At the r2SCAN, at 300 K with vibrations level, AlBe₂CuO₄ (P-3m1) shows an equilibrium volume at 300 K (r2SCAN + phonons) of 8.41 Å³ per atom.
At the r2SCAN level, LiCuF4 (I4/mcm) shows a ρ_calc of 3.88 g/cc, an E_compound − E_competing phases of 93 meV/atom and an atomisation energy per atom of 3.57 eV per atom.
At the HSE06 level, HfMgN₂ (R-3m) shows a calculated energy gap of 2.16 eV.
At the r2SCAN level, AsCu₇Sc (P4/nmm) shows a net spin moment of 0.00 μ_B/atom.
According to r2SCAN, distrontium iridium tetroxide (Sr₂IrO₄) (I4₁/acd) has a cell volume per atom of 13.9 Å³ per atom. In the lab, Sr2IrO4 (I41/acd) shows a volume of 13.89 Å³/atom (diffraction).
At the r2SCAN with the gap of HSE06, with independent particles level, LaPb₂SSe₄SnTl (R3m) shows a film extinction coefficient at 365 nm of 2.55 and a refractive index n of the film at 365 nm of 4.02.
At the Boltzmann equation in r2SCAN level, As₃Hg₂P (C2) shows a r2SCAN BTE coherent share of κ_lat at 300 K of 3.00 %, a ratio of κL in the most conductive direction to that in the least conductive at 300 K (Boltzmann transport, r²SCAN) of 2.28, a 300 K lattice thermal conductivity (LTC) in the lowest-κ direction from r2SCAN Boltzmann transport calculations of 1.07 W/(m K), a r2SCAN Boltzmann-equation mean phonon linewidth relative to frequency at 300 K of 2.10 % and an average κL at 300 K (BTE, r2SCAN) of 1.60 W/(m K).
According to HSE06, Nb2O5 (P21/c) has a calculated minimum vertical gap between the valence and conduction bands of 3.30 eV. Experimentally, Nb2O5 (orthorhombic, Pbam) has a band gap of 3.5 eV.
At the r2SCAN level, Al₇GeSc₃Zn (I4/mmm) shows a K0 of 90 GPa.
At the r2SCAN level, β-barium orthotitanate shows a ρ_calc of 5.16 g/cc, an E_compound − E_competing phases of -21 meV/atom and an atomisation energy per atom of 6.16 eV per atom. When Ba2TiO4 (P21/c) is measured, the density is 5.3 g/cm³ (pycnometric).
According to HSE06, Na₂O₄SnZn (I-4) has a calculated minimum vertical gap between the valence and conduction bands of 3.20 eV.
At the Boltzmann equation in r2SCAN level, MgO₆PbSi₂ (C2/c) (temperature: 300) shows a r2SCAN direction-averaged lattice thermal conductivity κL at 300 K of 4.54 W/(m K), a 300 K lattice thermal conductivity (LTC) in the lowest-κ direction from r2SCAN Boltzmann transport calculations of 3.48 W/(m K), a ratio of κL in the most conductive direction to that in the least conductive at 300 K (Boltzmann transport, r²SCAN) of 1.68, a r2SCAN Boltzmann-equation mean phonon linewidth relative to frequency at 300 K of 1.70 % and a r2SCAN BTE coherent share of κ_lat at 300 K of 10.00 %.
According to r2SCAN, beta-calcium digermanide has a ρ_calc of 4.39 g/cc, an E_compound − E_competing phases of -43 meV/atom, an atomisation energy per atom of 3.84 eV per atom and a D(EF) of 0.11 per eV per atom.
At the r2SCAN level, Hf₃O₁₂Pb₄Ti (Cm) shows a net spin moment of 0.00 μ_B/atom.
At the r2SCAN level, H₅LuNiSr (P2₁/m) shows a K0 of 69 GPa.
According to r2SCAN, Cs₄Sb₁₀Sn₆Zn₇ (R3c) (temperature: 300) has a lattice contribution to the c-axis thermal conductivity at 300 K from Boltzmann transport theory at the r2SCAN level of 1.24 W/(m K).
At the r2SCAN+U level, Ni5O8 (C2/m) shows a K0 of 118 GPa.
According to r2SCAN, Al₅Ge₃ (Cmcm) has a ρ_calc of 3.87 g/cc, an E_compound − E_competing phases of 91 meV/atom, an atomisation energy per atom of 3.61 eV per atom and a D(EF) of 0.31 per eV per atom.
According to HSE06, Cs₆Ge₆Tl₆Zn (Pa-3) has a calculated minimum vertical gap between the valence and conduction bands of 0.81 eV and a calculated SOC-corrected band gap of 0.79 eV.
At the r2SCAN+rVV10 level, rhombohedral lead zirconium oxide (R3c) shows a ρ_calc of 8.04 g/cc, an E_compound − E_competing phases of 27 meV/atom and an atomisation energy per atom of 6.29 eV per atom. When PbZrO3 (Pbam) is measured, the density is 8.3 g/cm³.
At the r2SCAN level, potassium iodate (KIO₃) (R3c) shows a maximum thickness-extensional electromechanical coupling k_t² of 46.7 %, a d33,max of 72.9 pC/N, a piezoelectric coefficient e33 along the direction of its maximum of 1.35 C/m2, a highest e31,f of a substrate-clamped film of 0.58 C/m2, a piezoelectric voltage coefficient g33 along the direction of its maximum of 434.1 mV m/N and a maximum piezoelectric energy-harvesting FOM (e31,f)²/(ε_0ε_r) of 2.2 GPa.
According to r2SCAN, Bi₁₅O₂₄Y (Pm) has a r2SCAN high-frequency relative permittivity of 5.66.
According to r2SCAN, a (113)-oriented Al₇Ti surface (P4/mmm) has a surface energy σ of 1.08 J m⁻².
According to r2SCAN, a (001)-oriented Hf₃K₂O₈ surface (P-1) has an E_vac − E_VBM of 3.45 eV.
At the a learned potential, harmonic, on a structure that the potential relaxed and DFT didn't level, BaMn₂Sn₂ (I4/mmm) shows a lowest zone-center optical phonon frequency (MLIP, imaginary shown as negative) of 57 cm^-1, a maximum phonon frequency at Γ from a machine-learned interatomic potential (no NAC) of 185 cm^-1, a MLIP-predicted frequency of the softest cell-doubling mode (negative for an unstable mode) of 47 cm^-1, an imaginary soft-mode frequency from an ML potential (most negative value, 0 if none) of 0 cm^-1, a highest phonon frequency from a machine-learned interatomic potential of 186 cm^-1 and an average vibrational frequency calculated with a machine-learned force field of 118 cm^-1.
At the HSE06 level, BiInS₄Tl₂ (C2/m) shows a calculated minimum vertical gap between the valence and conduction bands of 1.57 eV.
At the r2SCAN+rVV10 level, AsBiCsZn (I4/mmm) shows a cell volume per atom of 32.5 Å³ per atom.
At the linear response in r2SCAN level, S₅Sc₆Se (P-3m1) shows an electron-phonon coupling constant λ of 0.62.
At the r2SCAN+U level, CaAgNiReO6 (P21) shows a ρ_calc of 7.15 g/cc and an E_compound − E_competing phases of 49 meV/atom.
According to r2SCAN+rVV10, GaH₂O₄V (C2/m) has a max. atomic moment of 1.53 μB, a μ0M of 0.00 T and an energy change from FM to the most stable non-FM ordering of -6 meV per magnetic atom.
According to PBEsol, La₂LiO₃ (Immm) has a ρ_calc of 6.60 g/cc, an E_compound − E_competing phases of 0 meV/atom and a D(EF) of 0.23 per eV per atom.
According to r2SCAN, N₆TiZr₅ (P-3m1) has a formation enthalpy of -1.92 eV per atom.